Calculated properties

When Ga3AlAs2Bi2 [Cm] is calculated with DFT (PBE), the mean atomic volume is 28.3 A^3/atom.
We ran rev-vdW-DF2 on Al<sub>2</sub>Ge<sub>4</sub>O<sub>11</sub> [P-1] (+0.5% uniaxial strain along [010]) and found that its mean atomic volume is 13.9 A^3/atom.
We ran PET-MAD-S 1.6+D3(BJ) (machine-learned potential) on Hf<sub>2</sub>CO<sub>2</sub> [I-4m2] (at 3 GPa) and found that its mean atomic volume is 13.7 A^3/atom.
In the lab, unstrained WN2 (R-3m) shows a volume of 13.18 Å³/atom (diffraction). When WN2 [P63/mmc] (-2.4% uniaxial strain along [0001]) is calculated with PET-OMat-S (machine-learned potential), the mean atomic volume is 9.6 A^3/atom.
When NiCu2 [I4/mmm] is calculated with DFT (PBE), the mean atomic volume is 11.6 A^3/atom.
We ran r2SCAN meta-GGA on Ca<sub>4</sub>HfN<sub>4</sub> [P-1] (+1% biaxial strain in the (100) plane) and found that its mean atomic volume is 17.1 A^3/atom.
When Ga4N3P [P3m1] (-3% biaxial strain in the (10-10) plane) is calculated with GFN1-xTB (tight binding), the mean atomic volume is 15.0 A^3/atom.
We ran DFT (PBE) on Sn<sub>6</sub>C<sub>5</sub>Ge [P31m] and found that its mean atomic volume is 18.2 A^3/atom.